Calculations on NbMg2O2F3 in #31 with r²SCAN yield a bulk modulus of 125 GPa.
Calculations on WSb2O6 in Fmm2 with r²SCAN yield a bulk modulus of 55 GPa.
Calculations on Sc4Ca2SiSe5 in #164 with a learned potential, on a structure that the potential relaxed and DFT didn't yield a volume of the MLFF-optimized structure without DFT optimization of 21.78 Å³/atom, a formation energy from a machine-learning potential on its own relaxed structure without DFT relaxation of -1.772 eV per atom and a ΔE_MLIP vs. competing phases (MLIP-relaxed, not DFT-relaxed) of 63 meV per atom.
Calculations on In2TlRbSe4 in #125 (temperature: 600, bands: hse06, carriers: electrons, doping: 19) with perturbation theory (r²SCAN) yield an ion-clamped dielectric constant passed to AMSET of 6.6.
With r²SCAN, we obtain for GaZnGeN3 in #20 a crystallographic density D_x of 6.07 g/cm^3, a ΔE vs. competing phases of 12 meV per atom and an atomisation energy per atom of 4.16 eV per atom.
With r²SCAN+rVV10, we obtain for In3KSe4 in #97 a shear modulus μ of 16 GPa and a Young's modulus of 41 GPa.
With PBEsol, with HSE06's band energies, we obtain for cubic zirconium(IV) nitride (carriers: holes) a hole mobility along the highest-mobility axis (full matrix elements) of 160 cm²/Vs, a hole weighted mobility μ_w (mobility × DOS mass^(3/2)) of 210 cm²/Vs, a τ_m (holes) of 74 fs, an abs(S) at n_h = 10¹⁸ cm⁻³ (same model) of 470 μV/K, an acoustic-phonon contribution to the hole resistivity, to the nearest 5% of 15 % and a HSE06 valence-band density-of-states mass of 1.19 mₑ.
With G0W0 from r²SCAN, we obtain for Sn3W4S11 in P3 (start: r²SCAN, carriers: holes) a m_h* (G0W0, lightest direction) of 0.50 mₑ, a maximum directional hole effective mass (G₀W₀) of 1.29 mₑ, an assured hole density-of-states effective mass (G0W0) of 0.97 mₑ, a G0W0 Fermi surface complexity factor for holes of 1.2 and an assured hole complexity factor (G0W0) of 1.2.
Calculations on Ti2Te3 in #194 with rev-vdW-DF2 yield a magnetic moment per atom of 0.00 μ_B/atom.
With HSE06, we obtain for scandium niobate (ScNbO4) in #4 a mean atomic volume of 11.8 Å³/atom.
With r²SCAN, we obtain for AlGa2CaON3 in #186 (temperature: 300) a lattice thermal conductivity along the c axis at 300 K (BTE, r2SCAN) of 28.12 W/(m K).
With HSE06, we obtain for SnMg6Ca3GeSi3 in #99 a calculated bandgap energy of 0.00 eV.
Calculations on SnGa2ZnCs4Te8 in #9 with r²SCAN yield a mean atomic volume of 41.2 Å³/atom.
Calculations on GaCoO3 in #12 with r²SCAN yield a magnetic moment per atom of 0.00 μ_B/atom.
Calculations on In4LaCsI8 in #82 with r²SCAN+rVV10 yield a shear modulus μ of 6 GPa and a Young's modulus of 16 GPa.
With r²SCAN, we obtain for MgRhIn in I4mm a maximum on-site magnetic moment of 0.34 Bohr magnetons, a magnetic polarization J of 0.08 T, an absolute value of the spin polarization at E_F of 14 % and a ferromagnetic stabilization energy relative to the lowest competing magnetic order of 9 meV per magnetic atom.
With r²SCAN, we obtain for Al7Si2P7 in #160 a static dielectric constant ε_0 of 10.2.
Calculations on ZnAl2As2Te in Pmn21 with r²SCAN yield a magnetic moment per atom of 0.00 μ_B/atom.
Calculations on germanium disulfide (GeS2) in #137 (bands: hse06, direction: fastest, kelvin: 300, field: 100, length: 50) with ensemble Monte Carlo (on r²SCAN's valleys corrected by HSE06) yield an electron mobility parallel to the electric field (Monte Carlo) of 340 cm²/Vs.
Calculations on praseodymium nitride (PrN) in #160 with optB86b-vdW (remark: 4f levels left out) yield a calculated bandgap energy of 0.38 eV. Measurements on PrN (Fm-3m) find a smallest direct gap of 1.03 eV (optical absorption edge).
Calculations on Hf4N5 (130) in #87 with r²SCAN yield an E_vac − E_F of 2.62 eV.
With HSE06, we obtain for beryllium arsenide (Be3As2) in #206 a calculated direct band gap of 1.26 eV.
Calculations on ilmenite-type lithium metaarsenate with HSE06 yield a magnetic moment per atom of 0.00 μ_B/atom.
Calculations on MgSi8C8 in R-3m with HSE06 yield a formation energy from the elements of -0.23 eV per atom.